[a hybrid's calculation of manganese's light (HSE06 ΔSCF on r²SCAN+U's structure, scaled to measurement)] MgGe(SO4)3 (space group R3c): Eem(Mn²⁺) = 2.18 eV
[a hybrid's calculation of manganese's light (HSE06 ΔSCF on r²SCAN+U's structure, scaled to measurement)] Mg4ZnO5 (space group I4/m): Eem(Mn²⁺) = 1.65 eV